DFT results

Si2Se3 (space group #166) (constrained to the Ge2Se3 lattice) was studied in LDA (remark: without LO-TO splitting), where its ω_max(Γ) equals 385 cm⁻¹.
Ta2MoRh (space group P4/mmm) was studied in PET-OMat-S (machine-learned potential) (remark: without LO-TO splitting), where its ω_max(Γ) equals 241 cm⁻¹.
ordered Hg0.25Cd0.75Se0.75Te0.25 (space group #156) was studied in GGA-PBEsol (remark: without LO-TO splitting), where its ω_max(Γ) equals 186 cm⁻¹.
Within LDA, MoCo2Al3 (space group #123) (remark: without LO-TO splitting) is found to have an ω_max(Γ) of 410 cm⁻¹.
ordered Cs0.5RbNa1.5Bi (space group #166) was studied in MACE-MPA-0 (machine-learned potential) (remark: without LO-TO splitting), where its ω_max(Γ) equals 235 cm⁻¹.
Fr2RbH3 (space group #139) (biaxially strained by -1% in the (100) plane) was studied in GGA-PBEsol (remark: without LO-TO splitting), where its ω_max(Γ) equals 647 cm⁻¹.
IrRhCdPb (space group #216) (constrained to the IrRhCdGa lattice) was studied in r²SCAN (remark: without LO-TO splitting), where its ω_max(Γ) equals 219 cm⁻¹.
TiTaPdAl3 (space group Amm2) was studied in HSE06 (remark: without LO-TO splitting), where its ω_max(Γ) equals 360 cm⁻¹.
Within PET-OMAD-S (machine-learned potential), InGa2AlAs4 (space group Pmm2) (+1.6% biaxial strain in the (001) plane, other dimensions held) (remark: without LO-TO splitting) is found to have an ω_max(Γ) of 347 cm⁻¹.
ordered Ca4Sn0.5Ge0.5P (space group #139) (external pressure of 3 GPa) was studied in HSEsol (remark: without LO-TO splitting), where its ω_max(Γ) equals 250 cm⁻¹.
BaCaBiTaO6 (space group #8) (constrained to the BaSrBiTaO6 lattice) was studied in GGA-PBEsol (remark: without LO-TO splitting), where its ω_max(Γ) equals 728 cm⁻¹.
Within rev-vdW-DF2, Cs5CuSbAs (space group #160) (remark: without LO-TO splitting) is found to have an ω_max(Γ) of 244 cm⁻¹.
K2NaSbO4 (space group #82) was studied in GGA-PBEsol (remark: without LO-TO splitting), where its ω_max(Γ) equals 698 cm⁻¹.
In the lab, Sb2O3 (Pccn) shows a highest zone-centre phonon of 683.3 cm⁻¹ (powder, Raman). Sb2O3 (diantimony trioxide) (space group #43) was studied in GGA-PBEsol (remark: without LO-TO splitting), where its ω_max(Γ) equals 744 cm⁻¹.
FeNi2Cu (space group #123) was studied in GGA-PBEsol (remark: without LO-TO splitting), where its ω_max(Γ) equals 299 cm⁻¹.
Measurements on unstrained ZnWO4 (wolframite, P2/c) find a highest zone-centre phonon of 906.9 cm⁻¹ (298 K, highest Raman-active mode, Ag; infrared modes not listed, Raman spectroscopy). monoclinic zinc tungsten oxide (-2% [010] uniaxial strain) was studied in GGA-PBEsol (remark: without LO-TO splitting), where its ω_max(Γ) equals 884 cm⁻¹.
MgNbSb (space group #129) was studied in GGA-PBEsol (remark: without LO-TO splitting), where its ω_max(Γ) equals 253 cm⁻¹.
Co4Cu5 (space group #139) (constrained to the Co4Pt5 lattice) was studied in EAM (force field) (remark: without LO-TO splitting), where its ω_max(Γ) equals 193 cm⁻¹.
BaMgAl3 (space group #119) (+1% [100] uniaxial strain) was studied in SevenNet-l3i5 (machine-learned potential) (remark: without LO-TO splitting), where its ω_max(Γ) equals 271 cm⁻¹.
Within PET-OMAD-S (machine-learned potential), ordered Cd0.25Hg0.5Zn0.25S (space group #121) (remark: without LO-TO splitting) is found to have an ω_max(Γ) of 297 cm⁻¹.
Within r²SCAN, Al2In2BiAsSb2 (space group Fmm2) (remark: without LO-TO splitting) is found to have an ω_max(Γ) of 322 cm⁻¹.
AgZnSO4F (space group #15) (constrained to the NaZnSO4F lattice) was studied in r²SCAN (remark: without LO-TO splitting), where its ω_max(Γ) equals 1126 cm⁻¹.
Ba2Mg2As2O (space group I4/mmm) was studied in MACE-MPA-0 (machine-learned potential) (remark: without LO-TO splitting), where its ω_max(Γ) equals 291 cm⁻¹.
NaRhGa (space group P4/nmm) was studied in GGA-PBEsol (remark: without LO-TO splitting), where its ω_max(Γ) equals 269 cm⁻¹.
In the lab, unstrained AgAlO2 (3-layer polytype, R-3m) shows a highest zone-centre phonon of 711 cm⁻¹ (powder, Raman). AgAlO2 (space group Pna21) (+3.6% shear strain between [001] and [010]) was studied in GGA-PBEsol (remark: without LO-TO splitting), where its ω_max(Γ) equals 847 cm⁻¹.
Within r²SCAN, BaZrSi2O7 (space group #5) (remark: without LO-TO splitting) is found to have an ω_max(Γ) of 976 cm⁻¹.
Within PET-OMat-S (machine-learned potential), HgSnBi2 (space group I-42d) (remark: without LO-TO splitting) is found to have an ω_max(Γ) of 141 cm⁻¹.
Within GGA-PBEsol, AgCu2AsS4 (space group #121) (remark: without LO-TO splitting) is found to have an ω_max(Γ) of 335 cm⁻¹.
Within LDA, Pb3Cd2SeTe4 (space group R-3m) (remark: without LO-TO splitting) is found to have an ω_max(Γ) of 137 cm⁻¹.
Within r²SCAN, ZrSnO4 (space group #119) (remark: without LO-TO splitting) is found to have an ω_max(Γ) of 713 cm⁻¹.
Within GGA-PBEsol, Cd2SSe (space group I41/amd) (at 2 GPa) (remark: without LO-TO splitting) is found to have an ω_max(Γ) of 252 cm⁻¹.
Y2H2O2SeS (space group #6) was studied in SevenNet-0 (machine-learned potential) (remark: without LO-TO splitting), where its ω_max(Γ) equals 3261 cm⁻¹.